When LaOCl (P4/nmm) is measured, the static permittivity is 10.8 (nanostructure, along c). Calculations on tetragonal LaOCl (P4/nmm) with r2SCAN+D4 yield an ε(0) of 14.8. In the lab, IrAl (Pm-3m) shows a density of 13.709 g/cm³ (X-ray). Calculations on CsCl-type IrAl with r2SCAN yield a ρ_calc of 13.54 g/cm3, an E_compound − E_competing phases of -130 meV atom⁻¹ and a DOS at E_F of 0.19 per eV per atom. Calculations on ThSbTe2 (Cmcm, no. 63) with PBEsol yield a cell volume per atom of 30.3 Å³/atom. Calculations on CaPtGa (Pnma, no. 62) with r2SCAN yield a computed VBM–CBM gap of 0.00 eV. Calculations on RbCuSe (P6_3/mmc, no. 194) with r2SCAN+rVV10 with independent particles and HSE06's gap, at long wavelengths yield an IPA birefringence Δn(0) in the static limit of 0.508 and a static refractive index in the independent-particle approximation of 2.40. With r2SCAN+rVV10, we obtain for Pd2B (Pnnm, no. 58) a magnetic moment of 0.00 Bohr magnetons per atom. Calculations on KScSe2 (R-3m) with PBEsol yield a magnetic moment of 0.00 Bohr magnetons per atom. With r2SCAN+rVV10, we obtain for a (101)-oriented K2OsO2Cl4 surface (I4/mmm, no. 139) a surface energy of 0.17 J/m². Calculations on RhIr (R-3m, no. 166) with r2SCAN yield a magnetic moment of 0.00 Bohr magnetons per atom. With r2SCAN+D4, we obtain for CdSbBr2 (P-3m1, no. 164) an electron density-of-states effective mass of 0.23 m_0, a smallest splitting between the lowest and next conduction bands near the conduction band minimum of 0.63 eV, an effective electron mass m_n* in the direction of lowest mass of 0.25 m_0, an effective electron mass m_n* in the direction of largest mass of 0.25 m_0, a splitting between the lowest and next conduction bands at the conduction band minimum of 0.84 eV and a hole density-of-states effective mass of 1.12 m_0. Calculations on MnSbSe2I (C2/m, no. 12) with r2SCAN+rVV10 yield a magnetic moment of 0.00 Bohr magnetons per atom. With r2SCAN, we obtain for boron trichloride (BCl3) (P6_3/m, no. 176) a formation energy of -1.12 eV atom⁻¹.